Simulation summary

Measurements on Mg1 O3 Zn2 (alloy, P63mc) find a band gap of 3.99 eV (film, optical transmission). Mg1 O3 Zn2 (No. 156) (+1% uniaxial strain along [0001]) was studied in PBE+D3 (remark: doubtful: the cell isn't fully relaxed), where its computed energy gap equals 1.12 eV. Experimentally, Bi1 K1 S2 (R-3m) has an optical gap of 1.55 eV (at room temperature, by diffuse reflectance, on a powder). Bi1 K1 S2 (No. 166) was studied in HSE06@PBE, where its computed energy gap equals 2.14 eV. Experiment gives CdF2 (Fm-3m) a band gap of 8.0 eV (approximate value). Within GW (G0W0 from PBEsol), cubic CdF2 is found to have a computed energy gap of 5.44 eV. In the lab, Cu2 Sb2 Sr1 (P4/nmm) shows a band gap of 0 eV (a metal, no gap). Cu2 Sb2 Sr1 (No. 164) was studied in PBE+D3(BJ), where its computed energy gap equals 0.00 eV. Experimentally, S1 Zr1 (NaCl type, Fm-3m) has a band gap of 0 eV (a metal, no gap). Within AM05, S1 Zr1 (No. 129) is found to have a computed energy gap of 0.00 eV. Measurements on BP (F-43m) find a band gap of 2.0 eV (298 K). Within HSE06@PBE, zinc-blende BP (F-43m) is found to have a computed energy gap of 1.96 eV. Experimentally, CsCl (Pm-3m) has a band gap of 8.3 eV. Within HSE06, CsCl (P63/mmc) is found to have a computed energy gap of 5.65 eV. Experimentally, unstrained LiF (Fm-3m) has a band gap of 14.0 eV (approximate value). B1 LiF (+1.5% uniaxial strain along [001], other dimensions held) was studied in WC, where its computed energy gap equals 8.96 eV. As measured, unstrained ScS (Fm-3m) has a band gap of 0 eV (metallic, no gap). Within PBEsol, B1 ScS (+3% biaxial strain in the (111) plane, other dimensions held) is found to have a computed energy gap of 0.00 eV. C1 N2 Nb2 W1 (No. 187) was studied in WC, where its computed energy gap equals 0.00 eV. Bi1 Te2 Tl1 (No. 166) was studied in HSE06, where its computed energy gap equals 0.29 eV. Mo1 N2 Ti1 (No. 44) (-0.8% biaxial strain in the (001) plane) was studied in r2SCAN (remark: doubtful: the gap is so narrow that the bands may be crossed or inverted), where its computed energy gap equals 0.06 eV.